Calculated properties

Crystal	Space group	System	Theory	Remark	Result	experimental value
InGa₃As₄	#38	-	r2SCAN	-	E_form -0.42 eV per atom	-
B2 ScRu	Pm-3m	-	LDA	-	density of states N(E) averaged over approximately EF ± 0.4 eV 0.858 states/eV per atom	-
Ti₃Cu	#223	-	r2SCAN	without LO-TO splitting	highest-frequency Γ mode without LO–TO splitting 305 cm⁻¹	-
Ca₂RuNiGe₂	#115	-	r2SCAN+rVV10	-	volume 19.3 A^3/atom	-
hexagonal gallium sesquisulfide	#169	+1% equibiaxial strain in (0001)	HSE06	-	computed bandgap energy 2.92 eV	unstrained Ga2S3 (monoclinic, Cc): band gap 3.05 eV (single crystal, 300 K, thermoreflectance)
RhNiAl₂	#51	-	optB86b-vdW	-	density of states N(E) averaged over approximately EF ± 0.2 eV 0.423 states/eV per atom; total energy with respect to the P4/mmm structure 1.72 meV/atom	-
Ta₂V₃	#69	at a pressure of 4 GPa	PBEsol	without LO-TO splitting	highest-frequency Γ mode without LO–TO splitting 259 cm⁻¹	-
NbIrGe	#216	in the unit cell of NbIrSn	r2SCAN	-	nearest-neighbor distance averaged over all atoms 2.687 Å; Ge-site bond length averaged over the 4 nearest neighbours 2.687 Å	-
Sc₂NiGa	#123	-	HSE06	-	volume 17.3 A^3/atom	-
KCaCoH6	F-43m	-	GW (G0W0 from HSE06)	-	computed bandgap energy 4.50 eV	-
ScGa4AlP6	P3m1	-	OFR2	-	volume 20.9 A^3/atom	-
Y₄FeRuNi₂	#139	-1.5% equibiaxial strain in (110)	PET-OMat-S (machine-learned potential)	without LO-TO splitting	highest-frequency Γ mode without LO–TO splitting 209 cm⁻¹	-